{"formula": "MgCdZn2O4", "sg": "P3m1", "case": "-2.25% equibiaxial strain in (0001)", "xc": "GGA-PBEsol", "theoretical smallest valence-to-conduction band gap at the same k-point [eV]": 0.326}
{"formula": "Mn3AuZn2", "sg": "Cmmm", "case": "+1.6% axial strain in the [001] direction", "xc": "MACE-MPA-0 (machine-learned potential)", "strain-induced change in total energy [meV atom⁻¹]": 0.629, "tension-positive uniaxial stress [GPa]": 0.867}
{"formula": "Sn2ZnO3", "sg": "Immm", "xc": "GGA-PBE", "mean atomic volume [Å3/atom]": 16.1}
{"formula": "1T-hafnium(IV) sulfide", "sg": "P-3m1", "case": "+1.5% equibiaxial strain in (0001)", "xc": "PBE+D3(BJ)", "lowest zone-center optical phonon frequency (negative if imaginary) [cm-1]": 153.2}
{"formula": "ordered Hf0.75Zr0.25O2", "sg": "P1", "xc": "PBE0@PBE", "theoretical smallest valence-to-conduction band gap at the same k-point [eV]": 7.127}
{"formula": "Pb2SSe", "sg": "Pmmn", "case": "at 1.5 GPa", "xc": "optB88-vdW", "theoretical E_gap [eV]": 0.40, "experimental value": "PbS0.5Se0.5 (alloy, Fm-3m) at ambient pressure: band gap = 0.33 eV (300 K)"}
{"formula": "TaWS4", "case": "nanosheet, +3.6% equibiaxial in-plane strain", "xc": "optB88-vdW", "remark": "without LO-TO splitting", "top zone-centre optical mode [cm-1]": 388}
{"formula": "ordered Cd0.5Hg0.5S", "sg": "R3m", "xc": "SevenNet-l3i5 (machine-learned potential)", "mean atomic volume [Å3/atom]": 26.7}
{"formula": "WMoSe4", "sg": "P-6m2", "case": "+1.6% biaxial strain in the (0001) plane", "xc": "PBE0@PBE", "theoretical E_gap [eV]": 1.83, "experimental value": "Mo0.5W0.5Se2 (monolayer, P63/mmc): optical gap = 1.65 eV (monolayer, 12 K, photoluminescence)"}
{"formula": "TaVN2", "sg": "P3m1", "xc": "SevenNet-0 (machine-learned potential)", "ΔHf [eV/atom]": -0.96}
{"formula": "L12 Fe3Ga", "sg": "Pm-3m", "case": "no spin", "xc": "rSCAN", "mean atomic volume [Å3/atom]": 10.9, "experimental value": "Fe3Ga (Pm-3m): volume = 12.45 Å³/atom (diffraction)"}
{"formula": "ordered Al0.875In0.125N", "sg": "Cmmm", "xc": "r²SCAN", "mean atomic volume [Å3/atom]": 8.8}
{"formula": "BiSb3SeTe5", "sg": "Cm", "case": "-1% equibiaxial strain in (001)", "xc": "rev-vdW-DF2", "remark": "doubtful: it relaxed to a cell whose proportions differ from the given one's by over 8%", "theoretical E_gap [eV]": 0.07}
{"formula": "Hf2SSe2Te", "sg": "P3m1", "case": "+2.4% equibiaxial strain in (0001)", "xc": "SCAN", "mean density of states in a window of roughly ±0.2 eV centred on EF [states/eV per atom]": 0.115}
{"formula": "CsCl-type caesium iodide", "sg": "Pm-3m", "case": "external pressure of 4.5 GPa", "xc": "DFT-LDA", "mean atomic volume [Å3/atom]": 36.7, "experimental value": "CsI (Pm-3m) at ambient pressure: volume = 47.62 Å³/atom (diffraction)"}
{"formula": "Ti3VWC5", "sg": "R3m", "xc": "GGA-PBEsol", "mean density of states in a window of roughly ±0.2 eV centred on EF [states/eV per atom]": 0.402}